1. AuKRbP (#11): PET-OMAD-S (machine-learned potential) bulk modulus 21 GPa
2. VNaOCl4 (#5), using the NaTaOCl4 cell parameters: DD-r2SCANH+SOC computed E_gap 3.37 eV
3. D019 Co3Mo (#194): EAM (force field) lowest zone-center optical phonon frequency (negative if imaginary) -85.06 cm-1
4. La2OSeF2 (#166): HSE06 (remark: without LO-TO splitting) maximum zone-center phonon frequency (no LO-TO splitting) 517 cm-1
5. α-PbO (P4/nmm): r2SCAN+rVV10 V/N 19.8 Å³/atom [observed: volume 19.68 Å³/atom (77 K, diffraction)]
6. NbTa2Si2 (#127): r2SCAN+SOC ΔE_f -0.62 eV per atom
7. PdPtHf4 (#123), -1.2% [001] uniaxial strain: r2SCAN+SOC density of states within about 0.2 eV of the Fermi energy 0.523 states/eV per atom, energy difference ΔE with respect to the unstrained lattice 0.987 meV/atom, uniaxial stress σ (positive in tension) -1.145 GPa
8. Cd5SSe3Te (#160): LDA ΔE_f -0.49 eV per atom